When a sheet of B2PN (-1.5% biaxial strain in its plane) is calculated with MACE-MPA-0 (machine-learned potential) (remark: doubtful: it relaxed to a cell whose proportions differ from the given one's by over 8%; without LO-TO splitting), the highest optical phonon frequency at Γ is 991 1/cm.
When orthorhombic GdScO3 (under biaxial strain of +1% in the (001) plane) is calculated with rigid-ion Morse (force field), the average volume per atom is 12.8 A^3/atom. As measured, unstrained GdScO3 (Pnma) has a volume of 12.47 Å³/atom (diffraction).
When tetragonal sodium scandium bismuth antimonide (Na2ScBiSb) in P4/nmm, No. 129 is calculated with PET-OMat-S (machine-learned potential), the average volume per atom is 31.4 A^3/atom.
When HfSi2O6 in C222 is calculated with PET-OMAD-S (machine-learned potential), the average volume per atom is 16.9 A^3/atom.
We ran MS2 on Au2GaSb in Pmn21 and found that its N(E) within ~0.2 eV of E_F is 0.382 states/eV per atom.
When a free-standing 2D crystal of C is calculated with DFT (LDA) (remark: doubtful), the work function φ is 4.49 eV.
When Y2HfTiO7 in Cm is calculated with DFT-PBEsol, the directional harmonic mean hole mass ⟨1/m_h*⟩⁻¹ is 1.546 m_e.
When orthorhombic barium hafnium tin oxide (Ba3HfSn2O9) in Cmmm, No. 65 is calculated with DFT-PBEsol, the mass per unit volume is 7.578 g/cm³, the mean NN distance is 2.237 Å, the unit-cell edge length a is 5.847 Å, the unit-cell parameter b is 17.54 Å, the c-axis length is 4.153 Å and the mean Sn-site bond distance (CN = 6) is 2.071 Å.
When Hf2TiN3 in P-3m1 (+1.5% biaxial strain in the (0001) plane) is calculated with revTPSS, the theoretical E_g is 0.00 eV.
We ran WC on orthorhombic copper tantalum sulfide (CuTaS3) in Pnma, No. 62 ((001)-plane biaxial strain: +1.5%, cell clamped out of plane) and found that its theoretical E_g is 0.51 eV. When unstrained CuTaS3 (Pnma) is measured, the band gap is 1.24 eV (photoluminescence).
We ran DFT (LDA) on rock salt AgCl (under uniaxial strain of -0.75% in the [110] direction) and found that its theoretical E_g (direct) is 2.935 eV. When unstrained AgCl (Fm-3m) is measured, the smallest direct gap is 5.1 eV (roughly, at an unstated temperature, from the absorption edge).
We ran DFT-PBEsol on zinc-blende GaAs in F-43m (+2% biaxial strain in the (110) plane) (remark: without LO-TO splitting) and found that its highest optical phonon frequency at Γ is 258 1/cm. In the lab, unstrained GaAs (F-43m) shows a highest zone-centre phonon of 268.2 cm⁻¹ (far-infrared ellipsometry).
We ran r2SCANh on tetragonal lead tin oxide (PbSnO3) in P4mm, No. 99 and found that its theoretical E_g is 2.50 eV. When PbSnO3 (Fd-3m) is measured, the band gap is 2.8 eV (powder, UV-vis diffuse reflectance).
We ran PBE+D3(BJ) on hexagonal silver gallium sulfide (AgGaS2) in P-6m2, No. 187 and found that its average volume per atom is 22.8 A^3/atom. When AgGaS2 (I-42d) is measured, the volume is 21.30 Å³/atom (diffraction).
We ran DFT-PBEsol on hexagonal ordered SrAgAs0.5Sb0.5 in P-6m2, No. 187 (remark: doubtful) and found that its N(E) within ~0.2 eV of E_F is 0.030 states/eV per atom.
When hexagonal LaCu2 intermetallic in P6/mmm, No. 191 (under biaxial strain of -0.5% in the (11-20) plane) is calculated with DFT-PBEsol, the average volume per atom is 19.7 A^3/atom. When unstrained LaCu2 (P6/mmm) is measured, the volume is 20.76 Å³/atom (diffraction).
When rhombohedral ordered HgS0.2Te0.8 in R3m, No. 160 is calculated with DFT-HSE06, the theoretical E_g is 0.00 eV.
When cubic SrSnO3 in Pm-3m is calculated with SCAN, the average volume per atom is 13.4 A^3/atom. Measurements on SrSnO3 (Pnma) find a volume of 13.07 Å³/atom (diffraction).
When trigonal cobalt ruthenium silicide (Co2RuSi6) in P-3m1, No. 164 is calculated with PET-OMat-S (machine-learned potential), the average volume per atom is 13.6 A^3/atom.
We ran AM05 on orthorhombic TiMo intermetallic in Cmmm, No. 65 (shear strain of +1.2% between the [100] and [010] directions) and found that its minimum optical phonon frequency ω_min at the Γ point (imaginary modes negative) is 177.6 1/cm.
When monoclinic tin tungsten oxide (SnWO5) in Cc, No. 9 (under 6 GPa pressure) is calculated with HSE06@PBE, the theoretical E_g (direct) is 3.446 eV.
We ran MACE-MPA-0 (machine-learned potential) on orthorhombic GeZrO4 in Pmmn, No. 59 (remark: doubtful: it relaxed to a cell whose proportions differ from the given one's by over 8%) and found that its minimum optical phonon frequency ω_min at the Γ point (imaginary modes negative) is -132.3 1/cm.
We ran SevenNet-0 (machine-learned potential) on double perovskite Cs2AgSbCl6 and found that its ΔE_f is -1.38 eV per atom.
When Mn2FeNi in P4/mmm is calculated with DFT-PBEsol, the density of states at the Fermi energy is 0.993 states/eV per atom, the mean Fermi speed is 2.311 10⁵ m/s, the degree of spin polarisation around E_F is 30.49 % and the max. atomic spin moment m_s is 2.709 μB.
We ran DFT-PBE on cubic LaAlO3 in Pm-3m and found that its G_H is 129.3 GPa, its Young's modulus E in the Hill approximation is 317.1 GPa, its relative total energy (Imma phase taken as zero) is 6.97 meV per atom, its Poisson's ratio (Voigt–Reuss–Hill average) is 0.226 and its v_L (polycrystal) is 7.544 km s⁻¹.
We ran PBE+D3 on trigonal Se in P3_121, No. 152 and found that its theoretical E_g is 0.63 eV. In the lab, it shows a band gap of 1.74 eV (hexagonal, 300 K, direct).
When RhAl3 in Pm-3m is calculated with PET-OMat-S (machine-learned potential), the average volume per atom is 14.5 A^3/atom.
We ran MACE-MPA-0 (machine-learned potential) on tetragonal GaSbP2 in P-4m2, No. 115 (under 1.5 GPa pressure) and found that its average volume per atom is 24.0 A^3/atom.
We ran DFT-r2SCAN on hexagonal ordered InGa0.5Al0.5O3 in P-6m2, No. 187 (under biaxial strain of +2% in the (0001) plane) and found that its theoretical E_g is 2.35 eV.
We ran PBE+D3(BJ) on trigonal ordered WSe0.5Te1.5 in P3m1, No. 156 (under biaxial strain of -0.8% in the (0001) plane) (remark: without LO-TO splitting) and found that its highest optical phonon frequency at Γ is 276 1/cm.
We ran DFT-PBE on a free-standing 2D crystal of VOBr and found that its total magnetic moment per atom is 0.67 μ_B/atom.
We ran rev-vdW-DF2 on trigonal tin sulfide (Sn6S) in P-31c, No. 163 (under biaxial strain of +0.5% in the (0001) plane) and found that its N(E) within ~0.4 eV of E_F is 0.519 states/eV per atom and its ⟨σ_∥⟩ (tension positive) is 0.404 GPa.